DFT results

DFT (PBEsol) predicts that GaInO3 in C2/m has a V/N of 11.6 A^3/atom. Measurements on GaInO3 (P63/mmc) find a volume of 11.42 Å³/atom (diffraction).
EAM (force field) predicts that TiWNi3Al3 in R3m has a V/N of 14.6 A^3/atom.
GFN1-xTB (tight binding) predicts that a 2D form of W3S4Se2 has a direction-averaged hole mass mh (harmonic mean) of 0.734 m0.
HSE06@PBE predicts that SnGeSi2O8 in Immm (at 9 GPa) has a theoretical VBM–CBM gap of 4.88 eV.
SCAN predicts that Cd2MgSe3 in Imm2 has a theoretical direct band gap of 1.634 eV.
DFT (PBE) predicts that ZnPtTi2 in P4/mmm has a heat of formation of -0.52 eV per atom.
PBE+D3(BJ) predicts that CoAg2GeO4 in P-3m1 ((10-10) in-plane biaxial strain of +1%) has a density of states N(E) averaged over approximately EF ± 0.2 eV of 0.312 states/eV per atom, an energy difference ΔE with respect to the unstrained lattice of 1.060 meV atom⁻¹ and a direction-averaged in-plane stress σip (positive for tension) of 1.540 GPa.
DFT (PBEsol) gives HfNbSi2C4 in P3m1 a lattice constant a of 3.266 Å, a lattice constant c of 21.79 Å, a mass density of 6.197 g/cc, a mean nearest-neighbor separation of 1.953 Å, a minimum first-shell distance around Hf of 2.070 Å and a maximum distance from Hf to its first-shell neighbors of 2.275 Å.
DFT-LDA gives Te in P3121 a V/N of 31.0 A^3/atom. As measured, it has a volume of 34.00 Å³/atom (diffraction).
DFT (PBE) gives Ge5HfN8 in I-4 (remark: doubtful) a heat of formation of -0.13 eV per atom.
PBE+D3(BJ) gives WNbSe3Te in P3m1 ((0001) in-plane biaxial strain of +1.5%) a density of states N(E) averaged over approximately EF ± 0.2 eV of 0.595 states/eV per atom, an energy difference ΔE with respect to the unstrained lattice of 4.841 meV atom⁻¹ and a direction-averaged in-plane stress σip (positive for tension) of 2.655 GPa.
PET-OMat-S (machine-learned potential) gives TaW2O8 in Amm2 (+0.8% uniaxial strain along [010]) a V/N of 12.3 A^3/atom.